Formula; Symmetry; System; experimental value; Functional; Result
Zn3InGaO6; R3m; -; -; DFT-LDA; E_f -1.8 eV per atom
GeN₈Sn₅; Pm, #6; -; -; PBE0@PBE; calculated bandgap energy 1.8 eV
BaTe3; P-421m; +2.4% uniaxial strain along [100]; -; GGA-PBE; lowest Γ-point phonon frequency excluding acoustic modes (imaginary reported as negative) 26.67 cm⁻¹
O₈P₂Te; Pnnm, #58; (001)-plane biaxial strain: +1.5%; -; PET-OMAD-S (machine-learned potential); "strain energy per atom 1.235 meV per atom; mean in-plane stress σ∥ (positive = tensile) 0.986 GPa"
gallium arsenide (GaAs); P6₃/mmc, #194; P = 4 GPa; -; PBE+D3(BJ); total density of states (TDOS) at EF 0.387 states/eV per atom
WMo2ReS8; P3m1; +0.5% biaxial strain in the (0001) plane; -; GGA-PBE; calculated bandgap energy 0.0 eV
CuFeSn2O6; R3; -; -; rigid-ion Morse (force field); "elastic stiffness constant C44 63.15 GPa; Poisson's ratio (Voigt–Reuss–Hill average) 0.269; polycrystalline longitudinal sound velocity 5.935 km/s; polycrystalline transverse sound velocity 3.336 km/s; Debye temperature from elastic wave velocities 500.0 K"
S₄SnTa; -; sheet, biaxially strained in plane by +2.4%; -; DFT-LDA; vacuum work function 5.8 eV
TaTi₂W₃; P3m1, #156; -; -; GGA-PBEsol; calculated bandgap energy 0.0 eV
epsilon-FeSi-type nickel monosilicide; -; -; bulk modulus = 161 GPa (powder, diamond anvil cell XRD at room temperature); PET-OMat-S (machine-learned potential); B0 180 GPa
Na2BaNCl; P4/mmm; -; -; PET-OMat-S (machine-learned potential); E_f -0.8 eV per atom
C₅Ge₅SiSn; Pm, #6; -; -; MACE-MPA-0 (machine-learned potential); V/N 15 Å³/atom